Computed values

## Ag4SF2 (P21/m)
DFT-r2SCAN results
absorption cross section per unit volume of a small sphere in water from 400 to 700 nm: 8.0 μm²/μm³
absorption cross section per unit volume of a small sphere in water from 700 to 1350 nm: 2.6 μm²/μm³

## VZnSF₅ (P1̄)
r2SCAN+U results
stiffness coefficient c45: 4.3 GPa
stiffness coefficient c46: -0.5 GPa
stiffness coefficient c56: -0.8 GPa

## MgHfZr2C (P4/mmm)
DFT-r2SCAN results
shortest Hf–C distance: 2.26 Å
shortest Zr–C distance: 2.30 Å
shortest Mg–Zr distance: 3.22 Å

## CuPt₂YSi₂ (P3̄m1)
DFT-r2SCAN results
shear modulus of elasticity: 28.8 GPa
modulus of elasticity: 81.1 GPa
Poisson's coefficient ν: 0.41
theoretical density: 10 g/cm^3
K: 142 GPa
universal anisotropy index A^U: 15

## Al₅CoGd (P4/mmm)
DFT-r2SCAN results
volume: 17.2 Å³ per atom

## La2Rh4BiAs3 (P-4m2)
DFT-r2SCAN results
reflectivity at 450 nm: 42 %
reflectivity at 550 nm: 44 %
reflectivity at 633 nm: 47 %
reflectivity at 650 nm: 47 %

## FeBeGe₂O₆ (C2/c)
r2SCAN+U results
volume: 11.2 Å³ per atom

## BaLiPO₄ (P6₃)
DFT-r2SCAN results
formation energy per atom: -2.93 eV atom⁻¹

## IrRu₂W (Ama2)
DFT-r2SCAN results
Bader partial charge averaged over W sites: 1.07 e
Bader partial charge averaged over Ru sites: -0.19 e
Bader partial charge averaged over Ir sites: -0.68 e

## Pd₆YCa (P4/mmm)
DFT-r2SCAN results
shortest Pd–Pd distance: 2.88 Å
shortest Y–Pd distance: 2.88 Å
shortest Ca–Pd distance: 2.90 Å

## KCsSiTe₂S (P1̄)
r2SCAN+rVV10 results
occupied Te 5s band center relative to the valence band maximum: -9.85 eV
Te 5p electron count per atom (filled states): 4.8
occupied Te 5p band center relative to the valence band maximum: -1.06 eV
S 3p electron count per atom (filled states): 4.7
occupied S 3p band center relative to the valence band maximum: -3.30 eV

## B₂F₄ (P2₁/c)
r2SCAN+rVV10 results
mean Bader atomic volume of boron: 5.2 Å³
mean Bader atomic volume of fluorine: 15.2 Å³

## BaSrNi4Sn2 (P-6m2)
DFT-r2SCAN results
N(E_F): 0.66 per eV per atom

## Ti₇As₂S₂ (Imm2)
DFT-r2SCAN results
S 3p electron count per atom (filled states): 4.5
occupied S 3p band centre relative to E_F: -6.24 eV

## NiAs-type MnSe (P6₃/mmc)
DFT-r2SCAN results
volume: 19.7 Å³ per atom
lab value: MnSe (P63mc): volume 24.70 Å³/atom (diffraction)

## CrCdRbBr₆ (P312)
r2SCAN+U+rVV10 results
energy above the ground-state hull: 52 meV/atom
theoretical density: 3.99 g/cm^3